Computed values

| Crystal | Space group | Case | Method | Remark | Result | measured |
|---|---|---|---|---|---|---|
| SiGe₅P₆ | - | 2D sheet | PBEsol+D3 | doubtful: the result may have an error that comes from the set-up or the analysis | ionisation energy 5.64 eV | - |
| PtNiGe2 | Pmn21 | (010) surface, 11.2 Å film | CHGNet 0.3.0 (machine-learned potential) | - | surface energy per unit area 0.92 J/m2 | - |
| CdCl2-type nickel chloride | - | 2D sheet, 2 layers | LDA+U | - | net magnetization 0.67 Bohr magnetons per atom | - |
| Ga2Al2Sb3As | P3m1 | - | DFT-PBE | doubtful: the gap is so narrow that the bands may be inverted | effective mass of electrons 0.14 m0 | - |
| ordered Sn₀.₁₂₅Ge₀.₇₅Si₀.₁₂₅ | P3m1 | Ge_Sn⁰ center, 32-atom cell | GFN1-xTB (tight binding) | - | average DOS within approximately ±0.4 eV of the Fermi level 0.083 states/eV per atom | - |
| B₅N₂P₂As | Cm | V_As⁰ center, 40-atom cell | DFT-PBE | - | net μ_spin per cell 0.999 Bohr magnetons; maximum local spin moment 0.245 Bohr magnetons | - |
| Pb₆SeTe₅ | P-1 | P_Te center (site 2 of 3), 1 in 10 | DFT-PBE | - | lattice constant a 4.538 Å; lattice parameter b 7.840 Å; cell length c 12.11 Å; average bond length at the dopant site (6 nearest neighbors) 2.985 Å; ΔV_atom/V_atom -2.995 % | - |
| TiGeSb | P4/nmm | - | DFT-PBEsol | - | lattice constant a 3.675 Å; cell length c 8.146 Å; ρ_calc 7.311 g/cm³; average nearest-neighbor distance 2.718 Å; smallest interatomic separation 2.599 Å | a = 3.702, c = 8.214 Å (single crystal, 295 K, single-crystal X-ray diffraction) |
| PtPdSi2 | Pmn21 | (100) surface, 3.5 Å film | DFT-PBE | - | vacuum work function 4.84 eV | - |
| vysotskite (palladium sulfide) | P4₂/m | - | SCAN | - | computed largest Eg near the Fermi energy 0.212 eV; computed energy separation between the highest filled and lowest empty states 0.212 eV | band gap = 1.6 eV |
| ordered NaTa₀.₅Nb₀.₅O₃ | R3 | - | DFT (LDA) | doubtful | average nearest-neighbor distance 2.002 Å | - |
| Si₆CGe₅ | P3m1 | V_Si⁰ center (site 3 of 6), 36-atom cell, from the pure elements | DFT (LDA) | doubtful: it includes the strain energy of another functional's geometry | ΔEf 2.63 eV | - |